Benchmark for ScAgSn (Ima2)

### Volume
| source | value | notes |
|---|---|---|
| expt. | 20.96 Å³/atom | 293 K, diffraction |
| r²SCAN | 21.27 Å³/atom | calculated |
| GGA-PBE | 21.6 Å³/atom | calculated |
| r2SCAN+rVV10 | 20.97 Å³/atom | calculated |